Simulation summary

| Crystal | Space group | Case | Method | Remark | Result | experiment |
|---|---|---|---|---|---|---|
| cubic calcium difluoride | #225 | -2% uniaxial strain along [110] | DFT (PBEsol) | - | wavenumber of the lowest-lying optical phonon at the Brillouin zone centre (negative if imaginary) 239.2 1/cm; relative permittivity ε$_r$ (electronic contribution, averaged over directions) 2.329; zero-frequency electronic refractive index (directional average) 1.526 | unstrained CaF2 (Fm-3m): refractive index 1.43 (typical value); unstrained CaF2 (fluorite, Fm-3m): electronic permittivity 2.05 (300 K, FT-IR reflectivity and transmittance with Lorentz fit) |
| Nb2Si3C5 | P3m1 | - | DFT (PBEsol) | - | compression modulus 204 GPa | - |
| CuSiAsO | R3m | - | MN12-SX | - | computed VBM–CBM gap 1.64 eV | - |
| rhombohedral Ac1 Cs1 Se1 Te1 | #160 | +0.5% uniaxial strain along [11-20] | r2SCAN meta-GGA | - | static ε$_r$ 11.0 | - |
| tetragonal Br1 Cl4 I1 S1 Tl2 | #107 | - | AM05 | - | cell volume per atom 29.9 A^3/atom | - |
| monoclinic Bi2 Br1 S4 Sc1 | #12 | - | BEEF-vdW | - | hole conductivity effective mass (directional harmonic mean) 0.743 m_e; arithmetic mean of the Voigt and Reuss shear moduli 18.34 GPa; modulus of elasticity (Hill average) 44.90 GPa; VRH Poisson's ratio 0.224; longitudinal wave velocity of the polycrystalline aggregate 3.136 km s⁻¹ | - |
| Hf3NbSn2 | Amm2 | - | MACE-MPA-0 (machine-learned potential) | - | arithmetic mean of the Voigt and Reuss shear moduli 36.59 GPa; modulus of elasticity (Hill average) 99.61 GPa; highest Γ-point phonon frequency of the simulation cell 133.3 1/cm; enthalpy of mixing ΔH$_{mix}$ from the I4/mmm end members Nb$_2$Sn and Hf$_2$Sn -7.524 meV atom⁻¹; VRH Poisson's ratio 0.361; longitudinal wave velocity of the polycrystalline aggregate 3.837 km s⁻¹ | - |
| SrCu2Te2 | I4/mmm | - | DFT (PBEsol) | doubtful: the cell is unstable against strain in DFT | elastic constant C$_{11}$ 106.2 GPa; elastic constant C$_{12}$ 17.59 GPa; elastic constant C$_{13}$ 37.63 GPa; elastic constant C$_{33}$ 99.20 GPa; elastic constant C$_{44}$ -12.57 GPa | - |
| rhombohedral Na1 S2 Zr1 | #166 | - | r2SCAN+SOC | - | N(E) within ~0.2 eV of E$_F$ 0.398 states/eV per atom; average Fermi velocity 5.146 10⁵ m/s | - |
| tetragonal Pd1 Ta1 Zn2 | #123 | - | r2SCAN meta-GGA | - | (ρλ)_ab 11.66 10⁻¹⁶ Ω m²; c-axis resistivity scaling figure of merit (ρ$_{0λ}$) 12.69 10⁻¹⁶ Ω m² | - |
| rhombohedral ordered Ga$_{0.4}$Al$_{0.6}$P$_{0.6}$Sb$_{0.4}$ | #160 | - | r2SCAN meta-GGA | - | cell volume per atom 23.7 A^3/atom | - |
| cubic potassium hexafluoroplatinate | #225 | - | vdW-DF2 | - | elastic constant C$_{44}$ 11.05 GPa; VRH Poisson's ratio 0.324; longitudinal wave velocity of the polycrystalline aggregate 3.168 km s⁻¹; polycrystalline transverse sound velocity 1.617 km s⁻¹; Debye temperature Θ$_D$ from the average sound velocity 211.7 K | - |